Simulation summary

Formula  Symmetry  Case  measured  Theory  Average volume per atom [A^3/atom]
CaMg2Bi2  P-3m1  +0.75% biaxial strain in the (0001) plane  unstrained CaMg2Bi2 (P-3m1): volume 29.57 Å³/atom (173 K, diffraction)  LDA  29